Mg3Zn5S8 (Pm), -1% biaxial strain in the (100) plane by DFT-r2SCAN -> largest Zn–ligand distance in the first coordination shell 2.374 Å, (100) out-of-plane strain 0.908 %
WMoO6 (Amm2) by MACE-MPA-0 (machine-learned potential) -> volume per atom 14.7 Å^3/atom
CsTlTiH6 (P3m1) by DFT-PBEsol -> directional harmonic mean hole mass ⟨1/mh*⟩⁻¹ 2.176 m_0, modulus of rigidity (Hill average) 11.06 GPa, E_VRH 27.49 GPa, c11 41.13 GPa, c12 9.53 GPa
GaAlBN3 (P3m1) by GW (G₀W₀@PBE) -> calculated band gap 4.13 eV
ε-CoSi, +1% biaxial strain in the (111) plane by PET-MAD-S 1.6 (machine-learned potential) (remark: without LO-TO splitting) -> highest Γ-point phonon frequency 434 cm-1 [expt.: unstrained CoSi (P213): highest zone-centre phonon = 420 cm⁻¹ (single crystal, infrared reflectivity)]
SnO (Fm-3m), on the lattice of NiO by DFT-PBE -> c11 1429 GPa, c12 533.4 GPa, c44 -217.0 GPa
Na2NiF6 (Fm-3m) by DFT-HSE06 -> calculated band gap 3.96 eV
SnGe2N4 (Imma), +2% biaxial strain in the (001) plane, other dimensions held by DFT (LDA) -> calculated direct band gap 0.455 eV